Computed values

1. wurtzite GaP in P63mc: MS2 average volume per atom 21 A^3/atom; vs measured: GaP (F-43m): volume 20.24 Å³/atom (diffraction)
2. tetragonal Mn2CsP2 in #139, +0.8% isotropic strain within the (001) plane: GGA-PBEsol average volume per atom 21 A^3/atom; vs measured: unstrained Mn2CsP2 (I4/mmm): volume 23.87 Å³/atom (diffraction)
3. monoclinic PtHfSe4 in #12, -2% isotropic strain within the (100) plane: r2SCAN+rVV10 average volume per atom 23 A^3/atom
4. rhombohedral Mn2PCl in #166, P = 1.5 GPa: PET-OMat-S (machine-learned potential) (remark: doubtful: it relaxed to a cell whose proportions differ from the given one's by over 8%) average volume per atom 16 A^3/atom
5. orthorhombic Si7C3 in #44, P = 16 GPa: GGA-PBEsol average volume per atom 12 A^3/atom
6. BiSbTe3 in R3m: PBE+D3(BJ) average volume per atom 32 A^3/atom
7. trigonal Ga2InScO6 in #156, P = 6 GPa: SevenNet-0 (machine-learned potential) average volume per atom 12 A^3/atom
8. Zr2Al3C4 in P63/mmc: LDA average volume per atom 11 A^3/atom
9. LiNbO3-type TiMgO3 in #161: rigid-ion Morse (force field) average volume per atom 10 A^3/atom; vs measured: TiMgO3 (R-3): volume 10.25 Å³/atom (diffraction)
10. monoclinic HfSiN2O in #4: MACE-MPA-0 (machine-learned potential) average volume per atom 16 A^3/atom
11. rhombohedral Mo4W in #166: GGA-PBE average volume per atom 16 A^3/atom
12. KCrAs2S7 in C2, +2.4% biaxial strain in the (001) plane: GGA-PBEsol average volume per atom 26 A^3/atom